First-principles data

Within DFT-PBE, a substitutional As impurity at the P site (8-fold site) in Sc3P2 (space group P4/m) (x_As = 6.25%) is found to have a near-Fermi-level density of states (DOS, window half-width ≈ 0.4 eV) of 0.844 states/eV per atom. Within DFT-PBEsol, a neutral Ta vacancy in Ti2TaN3 (space group P-3m1) (48-atom cell) is found to have a near-Fermi-level density of states (DOS, window half-width ≈ 0.4 eV) of 0.390 states/eV per atom. Ti3Ni3O8 (space group R-3m) was studied in DFT-PBE, where its near-Fermi-level density of states (DOS, window half-width ≈ 0.4 eV) equals 0.440 states/eV per atom, its spin polarisation near the Fermi level equals -91.54 % and its maximum spin magnetic moment on a single atom equals 1.409 Bohr magnetons. Within DFT-PBE, InGa2AsSb2 (space group P3m1) is found to have a near-Fermi-level density of states (DOS, window half-width ≈ 0.4 eV) of 0.091 states/eV per atom. Pt2SSe3 (space group Cm) was studied in PBE+D3(BJ), where its near-Fermi-level density of states (DOS, window half-width ≈ 0.4 eV) equals 0.233 states/eV per atom. A neutral H interstitial in face-centered cubic iridium (calculated in a cell of 27 atoms) was studied in DFT (r2SCAN), where its near-Fermi-level density of states (DOS, window half-width ≈ 0.4 eV) equals 0.831 states/eV per atom. Bi substituting for W (site 1 of 2) in NbW2MoS8 (space group P3m1) (1 in 6) was studied in DFT (LDA) (remark: doubtful), where its near-Fermi-level density of states (DOS, window half-width ≈ 0.4 eV) equals 0.270 states/eV per atom. Within DFT-PBEsol, Mo3Al5 (space group Pmmm) is found to have a near-Fermi-level density of states (DOS, window half-width ≈ 0.4 eV) of 0.639 states/eV per atom. LiFeP (space group P4/nmm) was studied in DFT (LDA), where its near-Fermi-level density of states (DOS, window half-width ≈ 0.4 eV) equals 0.496 states/eV per atom. Within DFT-PBE, HfZrN2 (space group P-6m2) is found to have a near-Fermi-level density of states (DOS, window half-width ≈ 0.4 eV) of 0.255 states/eV per atom. Within DFT (r2SCAN), L12 Fe3Ge is found to have a near-Fermi-level density of states (DOS, window half-width ≈ 0.4 eV) of 0.503 states/eV per atom, a spin polarisation near the Fermi level of 3.27 % and a maximum spin magnetic moment on a single atom of 2.680 Bohr magnetons. Experimentally, it has an ordered moment of 2.2 μB (for Fe, magnetization and Mossbauer spectroscopy). Within DFT (LDA), Ta3Nb3C4P2 (space group R32) is found to have a near-Fermi-level density of states (DOS, window half-width ≈ 0.4 eV) of 0.505 states/eV per atom. A neutral C vacancy (site 3 of 3) in Hf2Zr2C3 (space group R3m) (28-atom cell) was studied in DFT-PBEsol, where its near-Fermi-level density of states (DOS, window half-width ≈ 0.4 eV) equals 0.436 states/eV per atom. Within DFT (r2SCAN), Al2Cu (space group P-3m1) is found to have a near-Fermi-level density of states (DOS, window half-width ≈ 0.4 eV) of 0.241 states/eV per atom. Within DFT (r2SCAN), NbRu3 (space group P4/mmm) (-1.6% biaxial strain in the (001) plane) is found to have a near-Fermi-level density of states (DOS, window half-width ≈ 0.4 eV) of 1.032 states/eV per atom. Within r2SCAN+D3(BJ), Ta2WMoS8 (space group Pmm2) is found to have a near-Fermi-level density of states (DOS, window half-width ≈ 0.4 eV) of 0.377 states/eV per atom. A neutral Pt interstitial in face-centered cubic platinum (calculated in a cell of 27 atoms) was studied in DFT-PBE, where its near-Fermi-level density of states (DOS, window half-width ≈ 0.4 eV) equals 1.391 states/eV per atom. MgZn2-type BaMg2 was studied in DFT (r2SCAN), where its near-Fermi-level density of states (DOS, window half-width ≈ 0.4 eV) equals 0.746 states/eV per atom. Pt substituting for Ni in hcp Ni (space group P63/mmc) (4.17% Pt) was studied in vdW-DF-C09, where its near-Fermi-level density of states (DOS, window half-width ≈ 0.4 eV) equals 1.663 states/eV per atom, its spin polarisation near the Fermi level equals -64.83 %, its total magnetic moment per cell equals 14.49 Bohr magnetons and its maximum spin magnetic moment on a single atom equals 0.642 Bohr magnetons. A substitutional O impurity at the N site (site 5 of 6) in Mo7CrN8 (space group Cm) (site fraction 1/16) was studied in DFT-PBE, where its near-Fermi-level density of states (DOS, window half-width ≈ 0.4 eV) equals 0.420 states/eV per atom, its spin polarisation near the Fermi level equals 0.01 %, its total magnetic moment per cell equals 0.424 Bohr magnetons and its maximum spin magnetic moment on a single atom equals 0.611 Bohr magnetons. Neutral antisite S on the Hf sublattice (site 1 of 4) in Hf4TiS2Se8 (space group P3m1) (calculated in a cell of 45 atoms) was studied in DFT-PBE (remark: doubtful), where its near-Fermi-level density of states (DOS, window half-width ≈ 0.4 eV) equals 0.109 states/eV per atom. Within DFT-PBEsol, a substitutional Se impurity at the S site (site 3 of 3) in WReS3Te (space group P21/m) (site fraction 1/12) is found to have a near-Fermi-level density of states (DOS, window half-width ≈ 0.4 eV) of 0.376 states/eV per atom. A substitutional Li impurity at the Cu site (next to 6 Al and 4 Co) in CoCuAl2 (space group Cmmm) (site fraction 1/9) was studied in DFT (LDA) (remark: doubtful), where its near-Fermi-level density of states (DOS, window half-width ≈ 0.4 eV) equals 0.623 states/eV per atom. Within DFT-PBE, a substitutional Sb impurity at the Si site (next to 2 Ge, 3 Si and 5 W) in W3Ge2Si4 (space group C2/m) (site fraction 1/12) is found to have a near-Fermi-level density of states (DOS, window half-width ≈ 0.4 eV) of 0.212 states/eV per atom. Within DFT-PBE, a neutral In interstitial in Ag2In3 (space group P-3m1) (calculated in a cell of 30 atoms) (remark: doubtful: the cells may differ in a second way, such as a distortion that only some of them made, so their differences needn't come from the stated change) is found to have a near-Fermi-level density of states (DOS, window half-width ≈ 0.4 eV) of 0.334 states/eV per atom. Within DFT-PBE, a neutral Bi-site vacancy in CuBiOTe (space group P4/nmm) (calculated in a cell of 32 atoms) is found to have a near-Fermi-level density of states (DOS, window half-width ≈ 0.4 eV) of 0.258 states/eV per atom. A substitutional As impurity at the Ge site in Pt2GeSi (space group Pmc21) (site fraction 1/8) was studied in DFT-PBEsol, where its near-Fermi-level density of states (DOS, window half-width ≈ 0.4 eV) equals 0.272 states/eV per atom. Within DFT-PBE, Ag substituting for Au in Au (space group Cmcm) (under +0.8% of biaxial strain in the (11-20) plane, 3.12% Ag) is found to have a near-Fermi-level density of states (DOS, window half-width ≈ 0.4 eV) of 0.295 states/eV per atom. A substitutional La impurity at the Zr site in zirconium triselenide (ZrSe3) (space group P21/m) (x_La = 25%) was studied in DFT (r2SCAN), where its near-Fermi-level density of states (DOS, window half-width ≈ 0.4 eV) equals 0.353 states/eV per atom. Within DFT-PBE, CoPdNi6Ge4Si4 (space group Cm) is found to have a near-Fermi-level density of states (DOS, window half-width ≈ 0.4 eV) of 0.331 states/eV per atom and an excess enthalpy over a mechanical mixture of Pm PdNi3Ge2Si2 and Pm CoNi3Ge2Si2 of 2.811 meV per atom. A substitutional Ga impurity at the Fe site in FeNiB2 (space group Amm2) (site fraction 1/6) was studied in DFT-PBE, where its near-Fermi-level density of states (DOS, window half-width ≈ 0.4 eV) equals 0.455 states/eV per atom, its spin polarisation near the Fermi level equals -18.28 %, its total magnetic moment per cell equals 5.085 Bohr magnetons and its maximum spin magnetic moment on a single atom equals 1.245 Bohr magnetons. Within revPBE, a substitutional Sb impurity at the Ta site in a sheet of tantalum diselenide (TaSe2) (x_Sb = 25%) (remark: doubtful) is found to have a near-Fermi-level density of states (DOS, window half-width ≈ 0.4 eV) of 0.433 states/eV per atom.